r2SCAN+rVV10 gives SiSe2 (I-42d) an electron density-of-states effective mass of 1.42 m₀, a lightest principal electron mass of 0.44 m₀, a heaviest principal electron mass of 0.73 m₀, an energy separation to the next conduction band at the CBM of 0.27 eV, a m*_DOS,h of 2.87 m₀ and a mh* along the lightest direction of 1.04 m₀.

DFT (r2SCAN) gives double perovskite LuBa2SbO6 an electron density-of-states effective mass of 0.37 m₀, a lightest principal electron mass of 0.38 m₀, a heaviest principal electron mass of 0.38 m₀, an energy separation to the next conduction band at the CBM of 0.97 eV, a m*_DOS,h of 9.01 m₀ and a mh* along the lightest direction of 2.73 m₀.

r2SCAN+rVV10 gives Al2InN3 (Cmc2_1, orthorhombic) an electron density-of-states effective mass of 0.28 m₀, a lightest principal electron mass of 0.28 m₀, a heaviest principal electron mass of 0.29 m₀, an energy separation to the next conduction band at the CBM of 2.39 eV, a m*_DOS,h of 2.10 m₀ and a mh* along the lightest direction of 0.86 m₀.

DFT (r2SCAN) gives Si2ON2 (Cc) an electron density-of-states effective mass of 0.48 m₀, a lightest principal electron mass of 0.42 m₀, a heaviest principal electron mass of 0.56 m₀, an energy separation to the next conduction band at the CBM of 1.03 eV, a m*_DOS,h of 3.54 m₀ and a mh* along the lightest direction of 1.61 m₀.

DFT (r2SCAN) predicts that tetragonal double perovskite GaSr2SbO6 has an electron density-of-states effective mass of 0.30 m₀, a lightest principal electron mass of 0.28 m₀, a heaviest principal electron mass of 0.32 m₀, an energy separation to the next conduction band at the CBM of 3.95 eV, a m*_DOS,h of 6.81 m₀ and a mh* along the lightest direction of 1.05 m₀.

r2SCAN+rVV10 gives CuSH (R3m) an electron density-of-states effective mass of 0.30 m₀, a lightest principal electron mass of 0.19 m₀, a heaviest principal electron mass of 0.79 m₀, an energy separation to the next conduction band at the CBM of 4.48 eV, a m*_DOS,h of 4.35 m₀ and a mh* along the lightest direction of 0.41 m₀.

r2SCAN+rVV10 predicts that CdNaAs (P4/nmm, tetragonal) has an electron density-of-states effective mass of 0.06 m₀, a lightest principal electron mass of 0.05 m₀, a heaviest principal electron mass of 0.10 m₀, an energy separation to the next conduction band at the CBM of 1.29 eV, a m*_DOS,h of 1.60 m₀ and a mh* along the lightest direction of 0.28 m₀.

r2SCAN+U+rVV10 gives CrInO3 (R3c, rhombohedral) an electron density-of-states effective mass of 0.25 m₀, a minimum energy separation to the next conduction band for states near the CBM of 0.46 eV, a lightest principal electron mass of 0.38 m₀, a heaviest principal electron mass of 0.42 m₀, an energy separation to the next conduction band at the CBM of 0.57 eV and a m*_DOS,h of 5.50 m₀.

r2SCAN+rVV10 gives InTeBr (P21/c) an electron density-of-states effective mass of 1.36 m₀, a lightest principal electron mass of 0.45 m₀, a heaviest principal electron mass of 2.18 m₀, an energy separation to the next conduction band at the CBM of 0.07 eV, a m*_DOS,h of 1.02 m₀ and a mh* along the lightest direction of 0.36 m₀.

r2SCAN+rVV10 predicts that Ge3As2S3 (Pmn2_1, orthorhombic) has an electron density-of-states effective mass of 0.50 m₀, a lightest principal electron mass of 0.16 m₀, a heaviest principal electron mass of 1.03 m₀, an energy separation to the next conduction band at the CBM of 1.26 eV, a m*_DOS,h of 0.75 m₀ and a mh* along the lightest direction of 0.13 m₀.

r2SCAN+D4 predicts that TeI (tellurium monoiodide) (C2/m, monoclinic) has an electron density-of-states effective mass of 0.58 m₀, a minimum energy separation to the next conduction band for states near the CBM of 0.22 eV, a lightest principal electron mass of 0.14 m₀, a heaviest principal electron mass of 14.96 m₀, an energy separation to the next conduction band at the CBM of 0.29 eV and a m*_DOS,h of 0.56 m₀.

DFT (r2SCAN) predicts that Gd2S3-type Y2O3 (Pnma) has an electron density-of-states effective mass of 0.69 m₀, a lightest principal electron mass of 0.68 m₀, a heaviest principal electron mass of 0.73 m₀, an energy separation to the next conduction band at the CBM of 0.82 eV, a m*_DOS,h of 5.64 m₀ and a mh* along the lightest direction of 1.90 m₀.

DFT (r2SCAN) predicts that 2H-tungsten diselenide (P6_3/mmc, hexagonal) has an electron density-of-states effective mass of 1.95 m₀, a lightest principal electron mass of 0.58 m₀, a heaviest principal electron mass of 0.59 m₀, an energy separation to the next conduction band at the CBM of 0.65 eV, a m*_DOS,h of 0.93 m₀ and a mh* along the lightest direction of 0.89 m₀. Experiment gives WSe2 (1H monolayer, P63/mmc) a hole mass of 0.4 m_e (monolayer, doped, scanning SET compressibility).

DFT (r2SCAN) gives TaGaBa2O6 (Fm-3m, cubic) an electron density-of-states effective mass of 6.27 m₀, a lightest principal electron mass of 1.59 m₀, a heaviest principal electron mass of 1.59 m₀, an energy separation to the next conduction band at the CBM of 0.00 eV, a m*_DOS,h of 6.87 m₀ and a mh* along the lightest direction of 2.03 m₀.

DFT (r2SCAN) predicts that Li2TlO2H (Amm2, orthorhombic) has an electron density-of-states effective mass of 0.96 m₀, a lightest principal electron mass of 0.22 m₀, a heaviest principal electron mass of 3.23 m₀, an energy separation to the next conduction band at the CBM of 4.46 eV, a m*_DOS,h of 2.04 m₀ and a mh* along the lightest direction of 0.47 m₀.

DFT (r2SCAN) predicts that BaGaSbO (R3m) has an electron density-of-states effective mass of 0.14 m₀, a lightest principal electron mass of 0.06 m₀, a heaviest principal electron mass of 0.83 m₀, an energy separation to the next conduction band at the CBM of 2.82 eV, a m*_DOS,h of 1.36 m₀ and a mh* along the lightest direction of 0.29 m₀.

r2SCAN+rVV10 gives PtK2S2 (Immm, orthorhombic) an electron density-of-states effective mass of 3.22 m₀, a lightest principal electron mass of 0.36 m₀, a heaviest principal electron mass of 28.06 m₀, an energy separation to the next conduction band at the CBM of 2.47 eV, a m*_DOS,h of 5.44 m₀ and a mh* along the lightest direction of 0.82 m₀.

r2SCAN+rVV10 gives Ga2LiKSb2 (P3m1, trigonal) an electron density-of-states effective mass of 0.87 m₀, a lightest principal electron mass of 0.24 m₀, a heaviest principal electron mass of 1.16 m₀, an energy separation to the next conduction band at the CBM of 0.71 eV, a m*_DOS,h of 0.96 m₀ and a mh* along the lightest direction of 0.13 m₀.

DFT (r2SCAN) gives Tl6Si2O7 (R-3, rhombohedral) an electron density-of-states effective mass of 0.73 m₀, a lightest principal electron mass of 0.52 m₀, a heaviest principal electron mass of 1.49 m₀, an energy separation to the next conduction band at the CBM of 0.59 eV, a m*_DOS,h of 6.09 m₀ and a mh* along the lightest direction of 2.44 m₀.

r2SCAN+rVV10 predicts that SbSeI (F-43m) has an electron density-of-states effective mass of 1.585 m₀, a lightest principal electron mass of 0.40 m₀, a heaviest principal electron mass of 0.399 m₀, an energy separation to the next conduction band at the CBM of 0.81 eV, a m*_DOS,h of 12.841 m₀ and a mh* along the lightest direction of 3.687 m₀.

r2SCAN+rVV10 gives RbPbBr3 (rubidium lead tribromide) (P4/mbm, tetragonal) an electron density-of-states effective mass of 0.50 m₀, a lightest principal electron mass of 0.10 m₀, a heaviest principal electron mass of 1.18 m₀, an energy separation to the next conduction band at the CBM of 0.34 eV, a m*_DOS,h of 0.27 m₀ and a mh* along the lightest direction of 0.21 m₀.

DFT (r2SCAN) predicts that kesterite CZGS has an electron density-of-states effective mass of 0.20 m₀, a lightest principal electron mass of 0.21 m₀, a heaviest principal electron mass of 0.22 m₀, an energy separation to the next conduction band at the CBM of 1.20 eV, a m*_DOS,h of 1.15 m₀ and a mh* along the lightest direction of 0.80 m₀.

r2SCAN+rVV10 gives Ca3SbI3 (Pm-3m, cubic) an electron density-of-states effective mass of 1.09 m₀, a lightest principal electron mass of 0.45 m₀, a heaviest principal electron mass of 0.45 m₀, an energy separation to the next conduction band at the CBM of 0.00 eV, a m*_DOS,h of 0.91 m₀ and a mh* along the lightest direction of 0.48 m₀.

r2SCAN+rVV10 gives Sn2Rb2O3 (Pm-3m, cubic) an electron density-of-states effective mass of 1.93 m₀, a lightest principal electron mass of 0.64 m₀, a heaviest principal electron mass of 0.64 m₀, an energy separation to the next conduction band at the CBM of 0.86 eV, a m*_DOS,h of 0.52 m₀ and a mh* along the lightest direction of 0.56 m₀.